Zr3P4 (I-43d) by HSE -> lowest zone-center optical phonon frequency (negative if imaginary) 123.0 cm^-1
tetragonal Cs3RbN6Cl2 (P4) by PET-OMat-S (machine-learned potential) -> lowest zone-center optical phonon frequency (negative if imaginary) -70.19 cm^-1
titanite-type CaGe2O5 (C2/c), ε_[010] = -2%, uniaxial by r²SCAN -> lowest zone-center optical phonon frequency (negative if imaginary) 85.97 cm^-1, orientationally averaged electronic relative permittivity εr,∞ 3.519, zero-frequency electronic refractive index (directional average) 1.876
monoclinic SrPbNb2O8 (C2/m) by HSE12s -> lowest zone-center optical phonon frequency (negative if imaginary) 75.73 cm^-1
YCo2NiB (P4/mmm) by GGA-PBEsol -> lowest zone-center optical phonon frequency (negative if imaginary) 78.77 cm^-1
full-Heusler MnCo2Al, +1.2% isotropic strain within the (111) plane by GGA-PBEsol -> lowest zone-center optical phonon frequency (negative if imaginary) 233.8 cm^-1
tetragonal RhPb2 (I4/mcm) by HSE -> lowest zone-center optical phonon frequency (negative if imaginary) 66.44 cm^-1
cubic SiN2 (Pa-3), ε_biax = +2.4% in the (001) plane, all other strains zero by r²SCAN -> lowest zone-center optical phonon frequency (negative if imaginary) 395.5 cm^-1, orientationally averaged electronic relative permittivity εr,∞ 5.351, zero-frequency electronic refractive index (directional average) 2.313
trigonal MgSc2GeO6 (P-3m1), +0.8% isotropic strain within the (0001) plane by LDA+SOC -> lowest zone-center optical phonon frequency (negative if imaginary) 60.57 cm^-1
Hf3S4Te2 (C2/m), +2% biaxial strain in the (100) plane by rVV10 -> lowest zone-center optical phonon frequency (negative if imaginary) 45.41 cm^-1
trigonal ZrWS2Te2 (P3m1), at p = 6 GPa by rev-vdW-DF2 -> lowest zone-center optical phonon frequency (negative if imaginary) 30.55 cm^-1
tetragonal TaAu (P4/nmm), ε_[100] = -2.4%, uniaxial by HSE -> lowest zone-center optical phonon frequency (negative if imaginary) 45.74 cm^-1
hexagonal diamond Si (P63/mmc), +1% biaxial strain in the (11-20) plane by SCC-DFTB (tight binding) -> lowest zone-center optical phonon frequency (negative if imaginary) 127.2 cm^-1
Cs2OsO2Cl4 (C2/m) by SevenNet-l3i5+D3(BJ) (machine-learned potential) -> lowest zone-center optical phonon frequency (negative if imaginary) 19.89 cm^-1
rhombohedral AuBiS2 (R-3m), +0.75% isotropic strain within the (0001) plane by N12 -> lowest zone-center optical phonon frequency (negative if imaginary) 37.63 cm^-1, orientationally averaged electronic relative permittivity εr,∞ 8.758, zero-frequency electronic refractive index (directional average) 2.959
MgZnIn (F-43m) by GGA-PBEsol -> lowest zone-center optical phonon frequency (negative if imaginary) 145.4 cm^-1, dimensionless electron–phonon coupling λel-ph 0.297, electron mean free path λ (300 K) 20.02 nm
tetragonal LiZn2ScSe4 (I-42m) by r²SCAN -> lowest zone-center optical phonon frequency (negative if imaginary) 70.85 cm^-1
CdAsSe3 (R-3), on the lattice of CdPSe3 by r2SCAN+D3(BJ) -> lowest zone-center optical phonon frequency (negative if imaginary) 28.90 cm^-1
hexagonal YAuGe (P63mc) by r²SCAN -> lowest zone-center optical phonon frequency (negative if imaginary) 67.22 cm^-1
Hg2Cd2Se3Te (Pm), +1.5% biaxial strain in the (100) plane by Stillinger-Weber (force field) -> lowest zone-center optical phonon frequency (negative if imaginary) 51.14 cm^-1
rhombohedral CdPb3S3Se (R3m), same cell size and shape as MgPb3S3Se by GGA-PBEsol -> lowest zone-center optical phonon frequency (negative if imaginary) 42.68 cm^-1
UNI (P4/nmm) by rVV10 -> lowest zone-center optical phonon frequency (negative if imaginary) 57.74 cm^-1
Ru2SiGe3 (P3m1) by GGA-PBEsol -> lowest zone-center optical phonon frequency (negative if imaginary) 32.68 cm^-1
orthorhombic SnSTe (I212121), ε_[100] = -1%, uniaxial by HSE -> lowest zone-center optical phonon frequency (negative if imaginary) 16.90 cm^-1
orthorhombic Ti2In (Cmcm) by GGA-PBEsol -> lowest zone-center optical phonon frequency (negative if imaginary) 28.99 cm^-1
cubic LuPd2Sn (Fm-3m), under +2.25% shear between [001] and [110] by r²SCAN -> lowest zone-center optical phonon frequency (negative if imaginary) 69.03 cm^-1, dimensionless electron–phonon coupling λel-ph 0.863, electron mean free path λ (300 K) 4.140 nm [experiment: unstrained LuPd2Sn (Fm-3m): electron–phonon coupling constant = 0.58 (polycrystal, by McMillan's formula, inverted McMillan formula from Tc and the Debye temperature)]
rhombohedral In2Al2PSb3 (R3m), same cell size and shape as In2Ga2PSb3 by GGA-PBEsol -> lowest zone-center optical phonon frequency (negative if imaginary) 29.95 cm^-1
orthorhombic ordered YAs0.75Sb0.25 (Cmmm) by PET-OMat-S (machine-learned potential) -> lowest zone-center optical phonon frequency (negative if imaginary) 81.87 cm^-1
tetragonal CaZr2Ir2 (I4/mmm), +1.5% isotropic strain within the (001) plane by HSE -> lowest zone-center optical phonon frequency (negative if imaginary) 100.0 cm^-1
tetragonal ordered Rb2Te0.5Se0.5 (P4/mmm) by vdW-DF-cx -> lowest zone-center optical phonon frequency (negative if imaginary) 48.84 cm^-1
tetragonal Y2AsN (P4/mmm), at p = 5 GPa by MACE-MPA-0 (machine-learned potential) -> lowest zone-center optical phonon frequency (negative if imaginary) -213.6 cm^-1
tetragonal AgZr3 (I4/mmm), same cell size and shape as MgZr3 by HSE -> lowest zone-center optical phonon frequency (negative if imaginary) 69.00 cm^-1